First-principles data

ZrW2O6(11-1) in P21/c, no. 14 | r2SCAN meta-GGA | r2SCAN molecular adsorption energy of CH4 -0.55 eV
GdAg11GaAs3Se16 in Cm, no. 8 | r²SCAN+rVV10 | cell volume per atom 25.0 Å^3/atom
KHf4Zr2N7 in R-3m, no. 166 | r2SCAN meta-GGA | crystal density 9.66 g cm⁻³ | formation energy ΔEcp relative to the most competing phases 36 meV atom⁻¹ | cohesive energy Ec 6.87 eV per atom | D(EF) 0.22 per eV per atom
beta-bismuth oxide | r²SCANh | cell volume per atom 17.3 Å^3/atom; vs experiment: volume = 16.88 Å³/atom (diffraction)
Na3Ge5TaO14 in P321, no. 150 | r2SCAN meta-GGA | magnetization M 0.00 Bohr magnetons per atom
PbO in P4/n | HSE06+D3 | calculated lowest direct bandgap 2.70 eV | calculated fundamental gap including spin–orbit effects 2.26 eV | crystal density 8.85 g cm⁻³ | formation energy ΔEcp relative to the most competing phases 37 meV atom⁻¹; vs experiment: PbO (P4/nmm): smallest direct gap = 2.84 eV (300 K, optical absorption); PbO (phase not stated): band gap = 2.76 eV, density = 9.53 g/cm³
MoSn15Ge8Si7Sb in P1, no. 1 | r2SCAN meta-GGA | cell volume per atom 28.3 Å^3/atom
CsBaTaO4 in P4/nmm, no. 129 | r²SCAN+rVV10 | magnetization M 0.00 Bohr magnetons per atom
Mg3ZnO4(310) in Pm-3m, no. 221 | r2SCAN meta-GGA | surface formation energy 1.48 J m-2
copper zirconate(100) in P21/c, no. 14 | r²SCAN+U+rVV10 | valence band maximum below the vacuum level 5.66 eV
orthorhombic cesium molybdate | DD-r²SCANH with spin-orbit coupling | calculated bandgap 8.28 eV
Pt9Al(02-1) in P-1, no. 2 | r2SCAN meta-GGA | workfunction 5.55 eV
RhTc2O6 in P-31m, no. 162 | r2SCAN meta-GGA | shear modulus of elasticity 66 GPa | E 183 GPa
LiAl2VN4(101) in I-42m, no. 121 | r2SCAN meta-GGA | surface formation energy 1.87 J m-2
Bi2Sb3As3O12 in Pc, no. 7 | r2SCAN meta-GGA | bulk modulus B 20 GPa
Cr3Si5B in Cmcm, no. 63 | DFT (PBEsol) | bulk modulus B 223 GPa
K2MgH4(210) in Pnma, no. 62 | r2SCAN meta-GGA | surface formation energy 0.25 J m-2
beryllium oxide in R3m, no. 160 | HSE06 hybrid DFT | calculated bandgap 9.56 eV; vs experiment: BeO (wurtzite, P63mc): band gap = 10.6 eV
zincblende magnesium sulfide | r2SCAN meta-GGA | magnetization M 0.00 Bohr magnetons per atom
LaAsS in Pnma, no. 62 | r2SCAN meta-GGA | magnetization M 0.00 Bohr magnetons per atom
ScRh3Ge2 in P-3m1, no. 164 | r2SCAN meta-GGA | crystal density 9.24 g cm⁻³ | formation energy ΔEcp relative to the most competing phases 77 meV atom⁻¹ | cohesive energy Ec 5.45 eV per atom | D(EF) 0.55 per eV per atom
Mg7Zn3O10 in Pmmm, no. 47 | r2SCAN meta-GGA | magnetization M 0.00 Bohr magnetons per atom
IrSiTe(001) in Pbca, no. 61 | r2SCAN meta-GGA | valence band maximum below the vacuum level 5.48 eV
V4C3S2 in P-3m1 | r2SCAN meta-GGA | magnetization M 0.00 Bohr magnetons per atom